DFT results

formula, symmetry, case, measured, method, atomic volume [Å³ per atom]
ZrReSi, P6̄2m, -, -, DFT-LDA, 16
SrBi2SnO6, R3, at 4 GPa, -, r²SCAN+D3(BJ), 15
L12 VRh₃, -, -, volume = 13.55 Å³/atom (diffraction), vdW-DF3-opt2, 13
Ga₃P₂As, P3m1, -, -, PBEsol+D3(BJ), 21